DFT results

- WSSe [R3m]: rev-vdW-DF2 (remark: without LO-TO splitting) ω_max(Γ) 409 1/cm; vs measured: WSSe (Janus 2H-type monolayer, P3m1): highest zone-centre phonon = 420 cm⁻¹ (monolayer, 298 K, Raman)
- Sr₂SeF₂ [No. 139]: DFT-r2SCAN E_form -3.45 eV/atom
- ZnCd₂PbSe₄ [No. 6], (001)-plane biaxial strain: -2.4%: DFT-PBEsol softest optical mode frequency at q = 0 (negative if unstable) 17.92 1/cm
- SnGe₃Si₆ [No. 44]: GFN1-xTB (tight binding) mean atomic volume 23.5 Å3/atom
- CoV₂ [No. 140]: DFT-HSE06 mean atomic volume 12.2 Å3/atom
- Lu₃CdN [No. 221]: LDA (VWN) computed band gap 0.00 eV
- Mg2Pt5Cu [I4/mmm]: EAM (force field) elastic stiffness coefficient c44 75.07 GPa, polycrystalline Poisson's ratio ν (Hill average) 0.371, polycrystalline longitudinal sound velocity 4.291 km s⁻¹, transverse sound velocity vt of the polycrystalline aggregate 1.944 km s⁻¹, Debye temperature (elastic) 263.2 K
- MoNb₂ [No. 123]: DFT-PBEsol mean density of states in a window of roughly ±0.4 eV centred on EF 0.928 states/eV per atom, highest Gamma-point phonon wavenumber of the calculated cell 254.0 1/cm
- NiAs-type MgTe [P63/mmc], +1.5% biaxial strain in the (0001) plane, other dimensions held: DFT-PBEsol εs 20.9; vs measured: unstrained MgTe (β, wurtzite, P63mc): static permittivity = 6.1
- MgYNO [Pmc21]: SevenNet-0 (machine-learned potential) E_form -2.08 eV/atom
- Mn₆N [No. 162]: TM mean atomic volume 9.8 Å3/atom
- GaInCuLiTe₄ [No. 82]: DFT-HSE06 calculated density 5.275 g cm⁻³, mean NN distance 2.663 Å, unit cell dimension a 6.213 Å, lattice parameter c 12.48 Å, average distance from Cu to its 4 nearest neighbors 2.629 Å, average distance from Li to its 4 nearest neighbors 2.707 Å